Within DFT-PBEsol, Sn3GeO8 (space group Pmmm) is found to have a calculated largest energy gap near the Fermi level of 0.715 eV and a calculated E_LUMO − E_HOMO of 0.715 eV.

Within MS2, Tl3AsO4 (space group P63) is found to have a calculated largest energy gap near the Fermi level of 2.622 eV and a calculated E_LUMO − E_HOMO of 2.622 eV.

In2Ga3AlN6 (space group P3m1) was studied in r2SCAN+rVV10, where its calculated largest energy gap near the Fermi level equals 0.794 eV and its calculated E_LUMO − E_HOMO equals 0.794 eV.

An indium-for-bismuth substitution (InBi) in rhombohedral BiSbTe₃ (space group R3m) (1 in 7) was studied in hybrid DFT (HSE06), where its calculated largest energy gap near the Fermi level equals 0.791 eV and its calculated E_LUMO − E_HOMO equals 0.791 eV.

An antimony-for-tellurium substitution (SbTe) (next to 6 Ge) in trigonal Sc₂Ge₂Te₅ (space group P3̄m1) (1 in 20) was studied in DFT (LDA), where its calculated largest energy gap near the Fermi level equals 0.448 eV and its calculated E_LUMO − E_HOMO equals 0.000 eV.

Within hybrid DFT (HSE06), Sb substituting for Ge in a sheet of GeTiO3 (25% Sb) is found to have a calculated largest energy gap near the Fermi level of 1.615 eV, a calculated E_LUMO − E_HOMO of 0.996 eV, a cell spin magnetic moment of 1 Bohr magnetons and a maximum spin magnetic moment on a single atom of 0.432 Bohr magnetons.

Within PBEsol+U, 2H-WSe2 (space group P63/mmc) is found to have a calculated largest energy gap near the Fermi level of 0.835 eV and a calculated E_LUMO − E_HOMO of 0.835 eV. As measured, it has a band gap of 1.2 eV (2H).

A neutral carbon antisite on the silicon site (CSi) (site 1 of 3) in trigonal SnSiC₂ (space group P3m1) (36-atom cell) was studied in PBE0@PBE, where its calculated largest energy gap near the Fermi level equals 2.492 eV and its calculated E_LUMO − E_HOMO equals 2.492 eV.

A carbon-for-nitrogen substitution (CN) (site 4 of 6) in monoclinic Ga₂AlN₃ (space group Cm) (16.7% C) was studied in DFT (LDA), where its calculated largest energy gap near the Fermi level equals 1.348 eV and its calculated E_LUMO − E_HOMO equals 0.000 eV. In experiments on Ga2AlN3 (alloy, P63mc), the band gap is 4.09 eV (film, photoluminescence peak).

The neutral zirconium self-interstitial (Zrᵢ) in tetragonal HfZr₃O₈ (space group I4̄2m) (24-atom cell) was studied in mBJ, where its calculated largest energy gap near the Fermi level equals 2.512 eV and its calculated E_LUMO − E_HOMO equals 0.885 eV.

A neutral vacant nitrogen site (VN) (site 1 of 2) in monoclinic AuAlC₂N₄ (space group C2/m) (24-atom cell) was studied in revPBE, where its calculated largest energy gap near the Fermi level equals 1.825 eV and its calculated E_LUMO − E_HOMO equals 0.000 eV.

A neutral sulfur antisite on the selenium site (SSe) (next to 1 Hf and 2 Pt) in monoclinic HfPtS₂Se₂ (space group Pm) (24-atom cell) was studied in HSE06@PBE, where its calculated largest energy gap near the Fermi level equals 1.065 eV and its calculated E_LUMO − E_HOMO equals 1.065 eV.

Neutral oxygen in an interstitial position (Oᵢ) in tetragonal In₂GaAlN₄ (space group I4̄) (32-atom cell) was studied in DFT-PBE, where its calculated largest energy gap near the Fermi level equals 0.672 eV and its calculated E_LUMO − E_HOMO equals 0.672 eV.

A magnesium-for-zinc substitution (MgZn) in zinc telluride (1 in 16) was studied in HSE06@PBE, where its calculated largest energy gap near the Fermi level equals 1.940 eV and its calculated E_LUMO − E_HOMO equals 1.940 eV. Experimentally, undoped ZnTe (sphalerite, F-43m) has a band gap of 2.25 eV (at Γ).

Neutral oxygen in an interstitial position (Oᵢ) in monoclinic GaAl₅N₆ (space group Cm) (36-atom cell) was studied in HSE06@PBE, where its calculated largest energy gap near the Fermi level equals 4.766 eV and its calculated E_LUMO − E_HOMO equals 4.766 eV.

A tin-for-arsenic substitution (SnAs) in orthorhombic Cs₂SiAs₂ (space group Ibam) (25% Sn) was studied in PBE+D3(BJ), where its calculated largest energy gap near the Fermi level equals 0.383 eV and its calculated E_LUMO − E_HOMO equals 0.000 eV.